DFT results

compound	space group	case	theory	remark	result	observed
Ra<sub>2</sub>PdHO<sub>2</sub>	Immm, #71	-	r2SCAN+rVV10	-	cell volume per atom 18.2 Å³/atom	-
Pb4Pt3Sn5O24	P2	-	r2SCAN+rVV10	-	K<sub>0</sub> 189 GPa	-
CaGa<sub>4</sub>O<sub>7</sub> (calcium gallium oxide)	C2/c, #15	(2 0 1) surface	r²SCAN	-	surface formation energy 1.20 J/m²	-
Sc<sub>3</sub>HfSiO<sub>4</sub>(AsO<sub>4</sub>)<sub>3</sub>	P-4m2, #115	-	r²SCAN	-	K<sub>0</sub> 179 GPa	-
chalcopyrite CuBSe2	I-42d	-	HSE06+D3	-	cell volume per atom 16.3 Å³/atom	-
beta-HfNBr	R-3m	-	r²SCAN	-	cell volume per atom 19.1 Å³/atom	HfNBr (Pmmn): volume 21.12 Å³/atom (diffraction)
Zr-Pt-Cd compound Zr<sub>6</sub>PtCd	Pm-3, #200	neutral V<sub>Cd</sub>	r²SCAN	-	total magnetic moment change ΔM upon vacancy formation 0.05 μB	-
PtSnTe (platinum tin telluride)	Pca2<sub>1</sub>, #29	-	r²SCAN	-	formation energy per atom -0.56 eV per atom	-
beta-PbO2	P42/mnm	-	r²SCAN	-	volumetric mass density 9.39 g/cm3; E<sub>compound</sub> − E<sub>competing</sub> phases -45 meV/atom; cohesive energy per atom 3.80 eV per atom; DOS at the Fermi level 0.04 per eV per atom	density 9375 kg/m³ (tetragonal, 293 K), cohesive energy 3.3235 eV per atom (tetragonal, 0 K)
Cs2La4Th2Ge5Se7	P1	(001) surface	r²SCAN	may be polar	surface formation energy 0.45 J/m²	-
Rh2InGa	Fm-3m	-	r²SCAN	-	cell volume per atom 15.1 Å³/atom	-
SrCu<sub>2</sub>Si (strontium copper silicide)	P6<sub>3</sub>/mmc, #194	(10-13) surface	r²SCAN	-	workfunction 3.28 eV	-
Y<sub>2</sub>ZrO<sub>5</sub> (yttrium zirconium oxide)	Pnma, #62	-	r²SCAN	-	cell volume per atom 13.8 Å³/atom	-
RbSc15O4	P-6m2	-	r²SCAN	the magnetic order is undecided	net magnetic moment μ 0.39 μB per atom	-
Ti-Ga compound Ti<sub>5</sub>Ga<sub>2</sub>	Imma, #74	-	PBEsol	-	formation energy per atom -0.36 eV per atom	-
HfTi<sub>2</sub>B<sub>6</sub> (hafnium titanium boride)	R-3m, #166	H<sub>i</sub>	r²SCAN	-	binding energy for single-H insertion -1.59 eV; effective volume of one added hydrogen atom 2.0 Å³; H-induced change in net cell magnetic moment (one atom added) 0.00 μB	-
4H(b)-TaSe<sub>2</sub>	-	-	r2SCAN+D4	-	area-normalized exfoliation energy 19.1 meV/Å²; exfoliation energy excluding the vdW contribution 6.3 meV/Å²	-
Ti-Al compound Ti<sub>5</sub>Al<sub>7</sub>	C2/m, #12	(0 0 1) surface	the study of adsorption in HSE06+D4 (starting from r2SCAN's structures)	-	E<sub>ads</sub>(H) from HSE06+D4 -0.58 eV; E<sub>ads</sub>(N) from HSE06+D4 -1.58 eV; hydrogen adsorption energy minus nitrogen adsorption energy using HSE06 with the D4 dispersion correction 0.99 eV	-
Mg-Bi compound Mg<sub>8</sub>Bi<sub>7</sub>	P-3m1, #164	-	r2SCAN+rVV10	-	cell volume per atom 28.9 Å³/atom	-
Zr9O2N4	P-3c1	-	r²SCAN	-	cell volume per atom 14.4 Å³/atom	-
Co-Pd compound CoPd<sub>9</sub>	P4/mmm, #123	H<sub>i</sub>	r²SCAN	-	binding energy for single-H insertion 0.21 eV; effective volume of one added hydrogen atom 5.1 Å³; H-induced change in net cell magnetic moment (one atom added) -0.68 μB; net magnetic moment reduction caused by one added H atom 0.68 μB	-
Cs<sub>2</sub>TeSe<sub>4</sub>	C2/m, #12	-	r2SCAN+rVV10	-	modulus of rigidity 10 GPa; E 25 GPa	-
ordered Mg<sub>0.5</sub>Hg<sub>0.5</sub>Te	R3m, #160	-	r2SCANh	-	calculated smallest direct gap 1.07 eV; calculated E<sub>gap</sub> with SO coupling 0.80 eV; volumetric mass density 5.80 g/cm3; E<sub>compound</sub> − E<sub>competing</sub> phases 10 meV/atom	-
Si<sub>24</sub>O<sub>48</sub>(O<sub>2</sub>)	I-4m2, #119	-	r2SCAN (on a learned potential's structures, which DFT didn't relax again where its forces were small, with any size correction from that potential's own relaxations)	here with no correction for the supercell's size	copper interstitial migration energy along the most favorable pathway 1.67 eV	-